DFT results

According to DFT (PBEsol), ordered Sc0.6Ga0.4N in I-4m2 (-1.2% isotropic strain within the (001) plane) has a conduction-band effective mass of 0.84 m₀.

According to DFT-LDA, Cd2Pb intermetallic in Fm-3m (remark: without LO-TO splitting) has a highest phonon wavenumber at q = 0 (without LO–TO splitting) of 99 cm⁻¹.

According to hybrid DFT (HSE06), Ni2WTaHf2Si6 in Cm (remark: doubtful: it includes the strain energy of another functional's geometry) has a formation enthalpy of -0.42 eV/atom.

At the RPA@r²SCAN level, Ir3TiSiGe in P-6m2 shows a formation enthalpy of -0.11 eV/atom.

At the hybrid DFT (HSE06) level, Zn5Sc3 intermetallic in Cmmm shows an electronic density of states near the Fermi level (within about 0.2 eV) of 0.330 states/eV per atom, an isotropic shear modulus μ (Hill approximation) of 45.15 GPa, an E_Hill of 113.1 GPa, a Poisson's ratio (Voigt–Reuss–Hill average) of 0.253, a longitudinal sound velocity vl (polycrystalline) of 5.043 km s⁻¹ and a shear sound speed (polycrystalline) of 2.902 km s⁻¹.

At the hybrid DFT (HSE06) level, AuGaS2 in I-42d (on the lattice of AgGaS2) shows a strong-absorption edge at α = 10 × 10⁴ cm⁻¹ of 2.925 eV, a reflectance R at λ = 589 nm of 22.05 %, a real refractive index (589 nm) of 2.752, an extinction coefficient k at 589 nm of 0.211, a real refractive index (193 nm) of 2.452 and an extinction coefficient k at 193 nm of 1.250.

According to DFT (r2SCAN), palladium tin arsenide (Pd5SnAs2) in Immm (using the Ni5SnAs2 cell parameters) has an electronic density of states near the Fermi level (within about 0.2 eV) of 0.359 states/eV per atom.

According to DFT (PBEsol), AgAuIn2Te8 in P-1 has a mean atomic volume of 27.8 Å3/atom.

When C28H16N2 (C2/c) is measured, a = 11.053, b = 23.965, c = 7.263 Å (190 K, on the paper's own axes). At the rVV10 level, C28H16N2 in C2/c (at 1.5 GPa) shows a lattice parameter a of 10.52 Å, a b-axis length of 23.73 Å, a c lattice constant of 6.867 Å, a density of 1.493 g/cc, a mean nearest-neighbour distance of 1.168 Å and a distance from nitrogen to the closest atom in its first coordination shell of 1.346 Å.

At the DFT (r2SCAN) level, MgHg4S2Se3 in R3m (-0.75% biaxial strain in the (0001) plane) shows a mean atomic volume of 27.3 Å3/atom.

At the hybrid DFT (HSE06) level, SnMgPSb in I212121 shows a computed smallest valence-to-conduction band gap at the same k-point of 1.082 eV and a reciprocal of the direction-averaged inverse hole effective mass of 0.211 m₀.

Experiment gives AuCl3 (P21/c) a = 6.57, b = 11.04, c = 6.44 Å (X-ray cell quoted from Acta Cryst. 11, on the paper's own axes). Experiment gives AuCl3 (P21/c) at ambient pressure a density of 4.67 g/cm³. At the r²SCAN+D3(BJ) level, AuCl3 in P21/c (at 2 GPa) shows a lattice parameter a of 6.177 Å, a b-axis length of 10.66 Å, a c lattice constant of 6.019 Å, a density of 5.408 g/cc, a mean nearest-neighbour distance of 2.281 Å and a distance from chlorine to the closest atom in its first coordination shell of 2.258 Å.

According to MS2, KH2PO3Te in Cm (remark: doubtful: it includes the strain energy of another functional's geometry) has a formation enthalpy of -1.33 eV/atom.

At the v2-sregTM level, PbGeSi4N8 in I-4 (+3% shear strain between [100] and [001]) shows a computed band gap of 2.12 eV.

According to hybrid DFT (HSE06), SrCa6 intermetallic in R-3 has a computed band gap of 0.00 eV.

According to rSCAN, PtSnS2Te2 in P2/m has a computed band gap of 0.28 eV.